compound	space group	case	theory	remark	result	measured
WVS2Te2	P3m1	-	HSE06	-	largest spin moment on one atom 1.424 μB	-
MoSn2S6	C2/m	-3.6% biaxial strain in the (001) plane, other dimensions held	HSE06	-	largest spin moment on one atom 1.696 μB	-
Li₄MnCo₃O₈	P2/m, no. 10	-	HSE06	-	largest spin moment on one atom 2.705 μB	-
Sr₂TiMnO₆	P4/mmm, no. 123	-	PBEsol	not the ground state	largest spin moment on one atom 2.589 μB	-
MgMnTe2	P-3m1	-	PBE+U	not the ground state	largest spin moment on one atom 4.453 μB	-
Pr₂TiAlO₆	R-3, no. 148	uniaxial strain ε = -1% along [0001]	r2SCAN	-	largest spin moment on one atom 2.138 μB	-
V₄AlTe₈	F-43m, no. 216	-	WC	-	largest spin moment on one atom 1.620 μB	-
NiO	R-3m	-1.5% uniaxial strain along [11-20]	LDA	-	largest spin moment on one atom 1.172 μB	unstrained NiO (R-3m): ordered moment 1.94 μB (for Ni, 2 K, neutron powder diffraction)
LaYTi₂O₆	P-3m1, no. 164	-	r2SCAN	-	largest spin moment on one atom 0.135 μB	-
half-Heusler TbNiSb	F-43m	-	PBE	-	largest spin moment on one atom 5.782 μB	-
Nb3TiO8	C2/m	-	rSCAN	doubtful	largest spin moment on one atom 0.545 μB	-
CdPb3Cu2O6	P4mm	-	HSE06	doubtful	largest spin moment on one atom 0.637 μB	-
YMn₈Zn₃	I4₁/amd, no. 141	-	PBE	-	largest spin moment on one atom 0.640 μB	-
VFeP	Pnma	-	PBE	-	largest spin moment on one atom 0.000 μB	-
MnCoF₄	Cmm2, no. 35	uniaxial strain ε = +1.6% along [010]	revPBE	-	largest spin moment on one atom 4.462 μB	-
Mn₄Ir₇P₆	I4/mmm, no. 139	-	PBE	-	largest spin moment on one atom 3.890 μB	-
MnP-type FeAs	-	under biaxial strain of +1.5% in the (100) plane, other dimensions fixed	PBEsol	-	largest spin moment on one atom 1.008 μB; energy relative to the unstrained cell 6.354 meV/atom; mean in-plane stress, positive in tension 5.177 GPa	unstrained FeAs (MnP type, Pnma): ordered moment 0.5 μB (for Fe, double helix magnetic order)
BaVSi₃O₉	Cc, no. 9	-	PBE+U	-	largest spin moment on one atom 1.000 μB	-
Rb2NaFeSi2	Ibam	-	PBE	-	largest spin moment on one atom 0.000 μB	-
CsCrTa₂O₇	Pmc2₁, no. 26	-	r2SCAN	-	largest spin moment on one atom 2.950 μB	-
AgV₆O₁₅F	Amm2, no. 38	-	r2SCAN	-	largest spin moment on one atom 0.000 μB	-
BaMnO₃	P6₃mc, no. 186	AFM, alternating (10-10) planes	PBE	-	largest spin moment on one atom 2.808 μB	BaMnO3 (hexagonal, P63/mmc): ordered moment 3 μB (for Mn, 1.8 K)
MnZnS₂	Cm, no. 8	(001) in-plane biaxial strain of +1%	r²SCAN+rVV10	-	largest spin moment on one atom 4.105 μB	-
CdMnCl₄	-	nanosheet, uniaxial strain of +1% in the sheet plane, transverse to the shortest primitive vector	PBE	-	largest spin moment on one atom 4.460 μB; energy relative to the unstrained cell 0.332 meV/atom; uniaxial stress, positive in tension 0.261 N/m	-
TiVO₄	P2₁/m, no. 11	(100) in-plane biaxial strain of -1.5%	PBE	-	largest spin moment on one atom 0.930 μB; energy relative to the unstrained cell 3.976 meV/atom; mean in-plane stress, positive in tension -2.462 GPa	-
Li2NiV3O8	P31c	-	r2SCAN	-	largest spin moment on one atom 1.050 μB	-
Cr₃Ag₄CdO₈	R-3m, no. 166	-	r2SCAN	-	largest spin moment on one atom 2.880 μB	-
Ba₂LiOsO₆	Fm-3m, no. 225	(111) in-plane biaxial strain of +0.75%	PBEsol	doubtful: the smearing may have much effect on the result	largest spin moment on one atom 0.000 μB	-
MgCd₂CuO₄	Amm2, no. 38	-	PBE	-	largest spin moment on one atom 0.588 μB	-
Na₄Ti₃NiO₈	R-3m, no. 166	-	r2SCAN	-	largest spin moment on one atom 1.650 μB	-
Cd₂FeV₂O₈	Cmce, no. 64	-	r2SCAN	-	largest spin moment on one atom 3.650 μB	-
Na2Mn2Si2O7	Ama2	-	r2SCAN	-	largest spin moment on one atom 4.490 μB	-